Calculated properties

crystal; symmetry; functional; result; experimental value
Mn2FePtNi2; P4mm; MS1; "reflectance (589 nm) 56.87 %; 589 nm refractive index 3.044; optical constant k at λ = 589 nm 3.446; 193 nm refractive index 1.242; optical constant k at λ = 193 nm 1.780"; -
bcc Pd; -; GFN1-xTB (tight binding); V/N 15.8 Å^3/atom; Pd (Fm-3m): volume 14.75 Å³/atom (diffraction)